formula	symmetry	case	theory	remark	result	lab value
V3Sr5O13	P6_3/m	-	r2SCAN+rVV10	-	ΔHf -3.07 eV per atom	-
AuAgS	P2_1/m	(100) slab	the study of adsorption in HSE06 (starting from r2SCAN's structures)	-	E_ads(O) from HSE06 2.79 eV; E_ads(S) from HSE06 1.12 eV; HSE06 adsorption energy of O relative to that of S 1.66 eV	-
zircon-type VScO4	-	ruthenium-for-vanadium substitution (Ru_V)	the study of a defect in HSE06 (in r2SCAN's lattice)	-	HSE06 donor charge transition level below the conduction band minimum 1.86 eV; acceptor transition level of the defect above the valence band maximum (HSE06) 3.16 eV; HSE06-calculated depth ΔE of the deepest defect level from the closer of Ec and Ev 1.86 eV	-
CuAg2SbS4	I-42m	(101) slab	r2SCAN+rVV10	-	γ_surf 0.46 J/m^2	-
ordered Sb2Se1.5S1.5	P2_1/m	-	G0W0 with spin-orbit coupling	-	theoretical energy gap 1.54 eV	Sb2Se1.5S1.5 (alloy, Pnma): band gap = 1.33 eV (nanostructure, optical absorption)
ZnTa8	I4/mmm	-	r2SCAN	-	volume per atom 17.6 Å3/atom	-
HgCuAgGeTe4	I-4	-	r2SCAN	-	ΔHf -0.14 eV per atom	-
PbSrCl2F2	P4mm	-	G₀W₀@r2SCAN	-	theoretical fundamental band gap from G₀W₀ 6.37 eV	-
AgPSe	Pnma	neutral silver vacancy (VAg)	r2SCAN	-	total magnetic moment difference (cell with one vacancy minus perfect cell) 0.00 μ_B	-
In4AgBa	Cmcm	-	r2SCAN	-	rigidity modulus 22 GPa; modulus of elasticity in tension 56 GPa	-
Rh4Hf3	R-3	(3-2-12) slab	r2SCAN	-	E_vac − EF 4.34 eV	-
Pt2LaLi3	P6/mmm	-	r2SCAN	-	ρ 8.41 g/cm^3; energy above the convex hull of competing phases 78 meV atom⁻¹; crystal binding energy relative to isolated atoms 3.98 eV per atom; Fermi-level density of states 0.24 per eV per atom	-
PdTiSi	Pnma	(210) slab	learned potential, on a structure that it relaxed and DFT didn't	-	CO adsorption energy E_ads by machine-learned force field (MLFF-optimised geometry, not re-optimised with DFT) -1.07 eV	-
SnRhNiMn	F-43m	-	r2SCAN	-	lowest antisite pair formation energy -0.28 eV	-
Ca2Sn3O8	C2/m	-	the study of doping limits (r2SCAN, against HSE06's band edges)	-	n-type doping limit below the CBM -0.36 eV; Fermi-level limit for hole doping, measured upward from the top of the valence band 1.40 eV	-
OsYB4	Pbam	(081) slab	r2SCAN+rVV10	-	γ_surf 2.92 J/m^2	-
ThMoSn2	Pnma	(210) surface	r2SCAN+rVV10	-	E_vac − EF 4.13 eV	-
NiY2Tb	Pnma	(010) slab	r2SCAN	-	γ_surf 1.10 J/m^2	-
MnZrHf4Sb2	I4/mcm	(100) slab	r2SCAN	-	E_vac − EF 4.17 eV	-
W18RhZn17N36	C2/m	-	r2SCANh	the magnetic order is undecided	maximum local magnetic moment 0.66 μ_B; Js 0.02 T	-
Ca2Al2O5	Ima2	-	a hybrid's calculation of manganese's light (HSE06 ΔSCF on r2SCAN+U's structure, scaled to measurement)	-	photon energy of Mn(II) emission 1.945 eV	-
ordered GeTe0.8Se0.2	I4/mmm	-	HSE06	-	theoretical smallest direct band-gap energy Eg,dir 0.36 eV; theoretical band gap including spin-orbit coupling 0.21 eV	-
Sc2Au2Sn	P4/mbm	-	r2SCAN	-	net magnetic moment μ 0.00 μ_B/atom	-
Hg2Ag2BaO4	P4/nbm	-	r2SCAN	-	volume per atom 18.3 Å3/atom	volume = 18.11 Å³/atom (diffraction)